Task: estimate the MACE-MPA-0 (machine-learned potential) result for tetragonal Ba2O6ScTa [P4/mmm].
Answer: C44 87.30 GPa, Voigt-Reuss-Hill Poisson ratio ν_VRH 0.244, speed of sound (longitudinal, polycrystalline) 6.266 km/s, S-wave velocity of the polycrystalline material 3.647 km/s and Debye temperature from elastic wave velocities 494.1 K

Q: What does PBE give for rhombohedral Cl4CsK3 [R-3m] (-1.6% uniaxial deformation along [11-20])?
A: The c lattice constant is 45.88 angstrom, the density is 2.328 g/cm^3, the mean NN distance is 3.236 angstrom, the smallest first-neighbour distance of chlorine is 3.204 angstrom, the longest Cl–neighbour distance in the first coordination sphere is 3.461 angstrom and the mean transverse normal strain is 0.485 %.

Q: What does PBE+D3(BJ) give for monoclinic SeS (selenium monosulfide) [P2] (pressurized to 4.5 GPa)?
A: The theoretical E_gap is 0.31 eV.

Task: estimate the r²SCAN+rVV10 result for AlNbAs2Cl2 [P2/m].
Answer: V/N 20.9 Å3/atom

Q: What does PBE give for cubic MnZn [Pm-3m] ((110)-plane biaxial strain: +2%)?
A: The net spin moment is 1.41 μB per atom.

Task: estimate the LDA result for orthorhombic GeO6Si2 [C222] ((001)-plane biaxial strain: -1%).
Answer: theoretical E_gap 4.58 eV

Q: What does PET-MAD-S 1.6 (machine-learned potential) give for rhombohedral GeSi3 [R3m] (remark: without LO-TO splitting)?
A: The maximum zone-center phonon frequency (no LO-TO splitting) is 496 1/cm.
As measured, Si0.75Ge0.25 (diamond-type random alloy, Fd-3m) has a highest zone-centre phonon of 502 cm⁻¹ (film, 300 K, Raman scattering).

Task: estimate the PBE result for tetragonal InSn [P4/mmm] (remark: doubtful: the k-mesh, or the interpolation on it, may be too coarse).
Answer: density of states N(E) averaged over approximately E_F ± 0.4 eV 0.501 states/eV per atom

Task: estimate the PET-MAD-S 1.6 (machine-learned potential) result for tetragonal GeSn [I-4m2] (-1% uniaxial deformation along [110]).
Answer: ΔE vs. the undeformed cell 0.741 meV atom⁻¹ and σ (uniaxial, tension positive) -0.999 GPa

Task: estimate the PBE result for trigonal MgSnN2 (magnesium tin nitride) [P3m1] (pressurized to 16 GPa).
Answer: V/N 12.9 Å3/atom

Task: estimate the PBEsol result for rhombohedral Ge2MgO6Zn [R3].
Answer: Hill shear modulus 80.64 GPa, isotropic Young's modulus in the Voigt–Reuss–Hill (VRH) scheme 210.1 GPa, C11 353.9 GPa, C12 146.9 GPa and C13 88.24 GPa

Task: estimate the PBE+D3(BJ) result for CsBi [P21/c] (+2.25% shear strain between [001] and [010]).
Answer: theoretical smallest direct gap 0.299 eV

Task: estimate the PBE+U result for cubic F6Fe3O6Sb4 [I-43m].
Answer: maximum spin magnetic moment on a single atom 3.780 Bohr magnetons

Q: What does PBEsol give for NaLaTi2O6 [I-42m] (at 2 GPa)?
A: The theoretical E_gap is 2.10 eV.

Q: What does vdW-DF-cx give for tetragonal AsGa2Sb [P-4m2] (with the lattice vectors of In2AsSb) (remark: doubtful)?
A: The C44 is 25.90 GPa, the Voigt-Reuss-Hill Poisson ratio ν_VRH is 0.048, the speed of sound (longitudinal, polycrystalline) is 3.358 km/s, the S-wave velocity of the polycrystalline material is 2.314 km/s and the Debye temperature from elastic wave velocities is 235.9 K.

Task: estimate the RPBE result for tetragonal CoMoZn2 [P4/mmm] (+4.5% [001]/[110] shear strain).
Answer: theoretical E_gap 0.00 eV

Task: estimate the PBE result for rhombohedral MgO2Zn [R-3m] (-1.2% uniaxial deformation along [0001]) (remark: without LO-TO splitting).
Answer: maximum zone-center phonon frequency (no LO-TO splitting) 526 1/cm

Q: What does PBEsol give for InGa3O6 [Cm] (at 3 GPa)?
A: The V/N is 10.8 Å3/atom.

Q: What does rigid-ion Morse (force field) give for cubic CoFe2O4 (cobalt ferrite) [Fd-3m] (pressurized to 20 GPa)?
A: The V/N is 9.4 Å3/atom.

Task: estimate the PBEsol result for In2Ga5AlN8 [Cm].
Answer: V/N 12.2 Å3/atom

Task: estimate the GW (G₀W₀@PBE) result for GeSiO4 [Pnc2].
Answer: theoretical smallest direct gap 5.862 eV

Q: What does r²SCAN give for rhombohedral As2NaSn2 [R-3m] ((0001)-plane biaxial strain: +1.5%)?
A: The unit cell dimension a is 4.088 angstrom, the c lattice constant is 27.40 angstrom, the density is 5.154 g/cm^3, the mean NN distance is 2.788 angstrom, the smallest first-neighbour distance of tin is 2.711 angstrom and the longest Sn–neighbour distance in the first coordination sphere is 2.711 angstrom.
As measured, unstrained As2NaSn2 (trigonal layered, SnAs bilayers, R-3m) has a = 4.004, c = 27.594 Å (hexagonal setting, powder XRD).

Q: What does PBE give for orthorhombic CsNbO6W [Imma] ((100)-plane biaxial strain: +3%)?
A: The V/N is 16.8 Å3/atom.

Q: What does PBEsol give for natroxalate (CNaO2) (-0.5% uniaxial deformation along [010])?
A: The longest Na–neighbour distance in the first coordination sphere is 2.528 angstrom and the mean transverse normal strain is 0.207 %.